According to PBE0-D3(BJ)//ωB97X-D3(BJ), the gas-phase electron-impact dissociative ionization TiH3 + e⁻ → H⁺ + TiH2 + 2e⁻ (remark: not checked against measurements) has a thermochemical threshold at 0 K of 16.05 eV. At the binary-encounter-Bethe (BEB) theory on Hartree-Fock orbitals with an ωB97M-V threshold level, gaseous RuMeF2 (name: difluoro(methyl)ruthenium) (remark: not checked against measurements; Hartree-Fock's electronic state may differ from DFT's) shows a peak electron-impact total ionization cross section (TICS) of 8.94 Å² and an electron energy at the ionization cross section maximum of 99 eV. At the DFT (r2SCAN) level, interfacial Ti at coincident Mo(001)/TiN(001) (substituting at the most open Mo lattice site, areal density one solute per 0.79 nm², 8:9 cell matching, rotation angle 45°, TiN in-plane strains of -0.7% and -0.7%) (remark: not checked against measurements; an idealized interface, with no sites tried inside the TiN) shows a ΔE_seg (bulk Mo substitutional reference, negative = exothermic segregation) of -0.25 eV. According to DFT (r2SCAN), diffusion of interstitial B in hexagonal Ru (space group P63/mmc) (at the highest-energy saddle point for 3D diffusion, B coordinated by 6 Ru) (remark: rough, from a coarse k-mesh) has a V_rel of 11.6 Å^3. According to DFT (r2SCAN), InGaZnO4 in the R3m structure with 11.1% Lu occupancy of the In positions (dopant density 1.4×10²¹ cm⁻³) (crystal with separate Ga and Zn layers, neutral dopants in a periodic supercell, undoped r2SCAN lattice parameters, without SOC) (remark: not checked against measurements) has an electron–dopant scattering potential (rms matrix element × cell volume) for states 0.73 Å⁻¹ apart and 1.51 eV from the band edge of 28 eV Å³. According to r²SCAN+rVV10, an O atom (bonded to N, and to Ti of the surface) of intact adsorbed N2O on bare TiN(100) (coverage 0.86 per nm²) (remark: at best metastable, as a reacted form is lower) has an O-N bond distance of 1.32 Å, an O–Ti(surf) bond length of 2.14 Å and a vertical offset Δz from the highest non-H atom of the pre-adsorption surface of 2.1 Å. At the ωB97X-D3(BJ) level, the ligand-exchange pathway from WCl5 + Zn(C2H5)2 to W(C2H5)Cl4 + Zn(C2H5)Cl in the gas phase shows a W–Cl bond distance (reacting bond, first reactant) of 2.30 Å, a W-Cl Mayer BO (reacting bond, reactant 1) of 1.10, a Hirshfeld charge of W in the first reactant of 0.51 e, a Zn–C bond length (reacting bond, second reactant) of 1.96 Å, a Mayer bond order of the reacting Zn-C bond in the second reactant of 0.97 and a Hirshfeld charge at the Zn center of the second reactant of 0.48 e. At the HSE06 on r²SCAN geometries level, the CTB on (111) in cubic GaSb (space group F-43m) (rotational twin, under 2% in-plane biaxial compression) (remark: not checked against measurements) shows a fault energy per unit area of 15.0 mJ/m². At the B3LYP-D4/C-PCM with no outer waters level, aqueous [Bi(C2O4)(H2O)6]⁺ (square antiprismatic, singlet, ligand bound by 2 carboxyl O; ligand, in any protonation state: oxalate) shows a harmonic wavenumber of the highest-frequency mode of 3833 cm^-1. According to r²SCAN+rVV10, polar orthorhombic (Pca21) Hf0.5Zr0.5O2 with N on 3.12% of the anion sites and compensating vacancies on 1.56% of the O sites (stress-free, one quasi-random Hf16Zr16O61N2 cell) has a volume per cation of 33.61 Å^3 and a mean polar off-site displacement of the anion sublattice from fluorite of 0.274 Å. According to RPBE on r²SCAN geometries, diffusion of interstitial Cu in hexagonal B2Hf (space group P6/mmm) (remark: not checked against measurements) has an activation energy for migration within the (001) plane of 2.79 eV, a migration barrier in all three dimensions of 2.91 eV, an energy cost of the true interstitial over the most stable form, where it replaces a host atom on its site of 2.39 eV and an interstitial migration energy E_m along a path that never takes a substitutional site of 0.40 eV. According to LAK on r²SCAN geometries, an In atom (bonded to 5 O at 2.05 to 2.23 Å) in amorphous InGaZnO4 (undefected host, quenched structure no. 3) (remark: such values missed their lab check, which had only other elements; a learned potential made the glass) has a QCC C_Q for In-115 of 303 MHz. At the DFT (r2SCAN) level, an In atom (neighbours O at 2.08, 2.11, 2.14, 2.16 and 2.24 Å; nearest metal In at 3.27 Å; 2.74 Å from the defect) at interstitial H (charge +1; as a hydroxyl; nearest metals In at 2.7 Å, In at 2.7 Å, In at 2.7 Å, In at 2.8 Å and In at 2.9 Å) in amorphous In2O3 (remark: such values missed their lab check, which had only other elements; a learned potential made the glass) shows a QCC C_Q for In-115 of 81 MHz and an asymmetry parameter of the nuclear quadrupole interaction of 0.55. According to HISS, a Mo interstitial defect in monoclinic HfO2 (space group P21/c) (total magnetization (μB): 0 for q = 0, 1 for q = -1, metastable minimum for q = 0) (remark: a lower electronic state was found; such values missed their lab check) has a Franck–Condon relaxation energy in charge state 0 after a vertical transition from charge state -1 of 1.07 eV, a Huang-Rhys parameter for charge state 0, from the relaxed geometry of charge state -1 of 36, a ħΩ (charge 0, 0/-1 configuration coordinate) of 24 meV, a Franck–Condon relaxation energy in charge state -1 after a vertical transition from charge state 0 of 1.30 eV, a Huang-Rhys parameter for charge state -1, from the relaxed geometry of charge state 0 of 54 and a ħΩ (charge -1, 0/-1 configuration coordinate) of 20 meV. At the HSE06 + Boltzmann transport with a constant relaxation time level, KHg2-type Al2Sr (structure optimized with r2SCAN, axes chosen so that b > c > a) (remark: the same calculation in r2SCAN missed its lab check on Hall coefficients for a constant mean free path; a component's sign depends on the scattering that is assumed; so anisotropic that a polycrystal's value can lie far from the mean) shows a normal Hall coefficient at 295 K (low field along a, negative for n-type conduction) of 3.89 ×10⁻¹⁰ m³/C, an ordinary low-field Hall coefficient R_H for B ∥ b at 295 K (negative for electrons) of 27.1 ×10⁻¹⁰ m³/C, a low-field ordinary Hall coefficient R_H at 295 K for B ∥ c of 7.29 ×10⁻¹⁰ m³/C and an ordinary Hall coefficient R_0 in the weak-field limit at 295 K, averaged over directions (negative for electron-like carriers) of 12.8 ×10⁻¹⁰ m³/C. According to HSE06 (relaxed in HSE06), H interstitial in 2:1:3 (In:Ga:Zn) amorphous In-Ga-Zn oxide (remark: a learned potential made the glass; not checked against measurements; leaves out levels buried in the valence band; some of its traps are shallow in r2SCAN, and may ionise in a larger cell) has a standard deviation over sites of the filled Kohn-Sham defect level (charge -1, as a hydroxyl beside two trapped electrons) of 0.37 eV. At the r²SCAN+rVV10 level, Ti_3 cluster on monolayer WSe2 (most stable isomer lying flat on the surface) shows a minimum Ti–Ti distance within the cluster of 2.63 Å, a shortest bond length to surface Se of 2.38 Å, a Σq_Bader over the cluster atoms of 2.35 e, a Hirshfeld net spin population N↑ − N↓ of the cluster of 0.0 Bohr magnetons and an adhesion energy of the cluster to the support, without cluster relaxation energy (positive = attractive) of 4.60 eV. According to ωB97M-V/C-PCM//B3LYP-D4, Si-Si scission by F⁻(aq) (Si model cluster: SiH(OH)2-SiH3) (associative attack at 1 molar etchant, with 3 more water molecules included explicitly) (remark: this method missed its lab check; the change with temperature is unreliable) has a log₁₀(k_TST/s⁻¹) per bond (80 °C, [etchant] = 1 M) of 6.6. At the r²SCAN+rVV10 level, monoclinic HfO2 (P21/c) alloyed with La and Nb at 6.25% and 6.25% of the metal sites, respectively (Hf28La2Nb2O64 SQS supercell, one configuration, matched to the polar phase's (001) plane at 0% biaxial strain, own lowest-energy orientation) shows a mean Bader net atomic charge on lanthanum of 2.14 e, a mean Bader net atomic charge on hafnium of 2.72 e, a mean Bader net atomic charge on niobium of 2.87 e and a mean Bader net atomic charge on oxygen of -1.35 e. At the r²SCAN with semicore states level, an O atom (bonded to 1 Ga and 2 Zn at 1.84 to 1.96 Å) in Ga-Zn-O in the amorphous phase (Ga:Zn at. ratio 1:2) (undefected host, quenched structure no. 2) (remark: such values missed their lab check; a learned potential made the glass) shows a ¹⁷O quadrupolar coupling constant C_Q of 2.80 MHz. According to PW6B95-D3(BJ)//ωB97X-D3(BJ), the exit-channel complex of the gas-phase Rh(CH2CHCH2)(CO)2 + SiH2Cl2 → RhCl(CO)2 + SiH2ClCH2CHCH2 ligand exchange (total electron spin 0) (remark: not checked against measurements) has a H − H(separated reactants) at 298 K of -3.1 kJ/mol. At the one-shot HSE06 on r²SCAN+rVV10 orbitals and geometries level, an unsupported (0001) nanosheet of 6 cation layers taken from the wurtzite polymorph of ZnO (P6_3mc) (2×2 slab, F⁻ on the positive side and H⁺ on the negative side, each at a coverage of 2 per 36 Å²) (remark: not checked against measurements; sensitive to the arrangement of H; the k-mesh can miss a band edge) shows an ionization potential E_vac − E_VBM at the positively polarized surface of 7.90 eV, an IP on the negative side of the polarization of 5.81 eV, an EA (positive polar face) of 5.21 eV, an electron affinity E_vac − E_C on the side with negative bound polarization charge of 3.12 eV and a calculated E_gap (counting any surface states) of 2.70 eV. At the B2GP-PLYP-D3(BJ)//ωB97X-D3(BJ) level, the gas-phase ion-pair formation e⁻ + Se(OMe) → Se⁻ + OCH3⁺ (rearranged) + e⁻ (remark: not checked against measurements) shows a thermochemical threshold at 0 K of 7.61 eV. According to r²SCAN-D4//PBE0-D3(BJ), the gas-phase reaction Cu(thd)2 + H2 → CuH(thd) + Hthd (thd: 2,2,6,6-tetramethyl-3,5-heptanedionato) (remark: not checked against measurements; the saddle lies below the separated products; oxidative addition wasn't searched) has a ΔH^‡ at 298 K for one step, referenced to isolated reactants of 116.6 kJ/mol. According to r²SCAN with spin–orbit coupling, rock-salt AsSn (remark: not checked against measurements; the phonons aren't converged) has an electron-phonon coupling constant λ of 0.568, a λ_tr of 0.660 and a logarithmic mean phonon energy, ω_log of 13.3 meV. In experiments on it, the electron–phonon coupling constant is 0.62 (by McMillan's formula, from transport and heat capacity measurements). At the PBEsol + Landauer transport level, the fcc Cu Σ9 (221)[1-10] symmetrical tilt grain boundary containing C (interstitial dopant, areal concentration 5.21×10¹⁸ m⁻²) (remark: the same calculation in r2SCAN missed its lab check on pure metals' clean boundaries) shows a solute contribution to the specific grain boundary resistance of 0.248 fΩ m², a specific resistance of 0.494 fΩ m², a 1 − T̄ (T̄ = mean electron transmission probability) of 36.0 % and a Landauer conductance per unit area of 0.7292 ×10¹⁵ S/m². According to ωB97X-D3(BJ), gaseous HfO2⁻ (doublet, anion of: hafnium dioxide) has a harmonic frequency 1 of 3 (lowest to highest) of 258 cm^-1, a harmonic frequency 2 of 3 (lowest to highest) of 785 cm^-1 and a harmonic frequency 3 of 3 (lowest to highest) of 874 cm^-1. At the HSE06 on r²SCAN+rVV10 geometries level, an antiparallel bilayer of Bi2Se3 on InSe in AbbA BaCbA stacking (stacking order: bottom → top, anions: uppercase, in-plane lattices: strained to match) (remark: not checked against measurements) shows a valence band edge E_v relative to the upper vacuum level (at fractional position 0.12 along the line from Γ to K) of -6.038 eV, a fraction of the VBM probability density in layer 1 from the bottom of 52 %, a fraction of the VBM probability density in layer 2 from the bottom of 48 %, a zone-center conduction-band minimum (CBM) measured from the upper-surface vacuum level of -4.739 eV, a proportion of the conduction-band-edge state localised in layer 1 from the bottom of 7 % and a proportion of the conduction-band-edge state localised in layer 2 from the bottom of 93 %. At the r²SCAN+rVV10 level, α-PbO2-type TiO2 with 1 Pb for Ti and 1 O vacancy in 8 formula units (lowest arrangement found, stress-free, space group P1) (remark: not checked against measurements; the α-PbO2-type cell is partly reconstructed; the α-PbO2-type cell's phonons weren't tested) shows a mean bond distance around Pb of 2.506 Å, an effective coordination number of Pb of 6.1, a mean bond distance around Ti of 1.914 Å and an effective coordination number of Ti of 5. At the ωB97X-D3(BJ) level, gaseous InF (name: indium monofluoride) shows a zero-point energy correction of 0.033 eV and a harmonic wave number ν̃_harm of 533 cm^-1. According to detailed balance with unit sticking on RPBE//rev-vdW-DF2, the Si-terminated MoSi2(10-11) slab (hexagonal bulk structure) with MoCl5 adsorbed (remark: the same calculation in rev-vdW-DF2 missed its lab check on binding energies; the surface itself rearranges) has a log10 of the desorption rate constant in s⁻¹ at 200 °C of 7.7, a log10 of the desorption rate constant in s⁻¹ at 300 °C of 9.6 and a log10 of the desorption rate constant in s⁻¹ at 400 °C of 10.9. According to CCSD(T)//PBE0-D3(BJ), the gas-phase reaction B(NMe2)2 → B(NMe2) + NMe2 (remark: not checked against measurements) has a bond dissociation enthalpy at 298 K of 314.7 kJ/mol.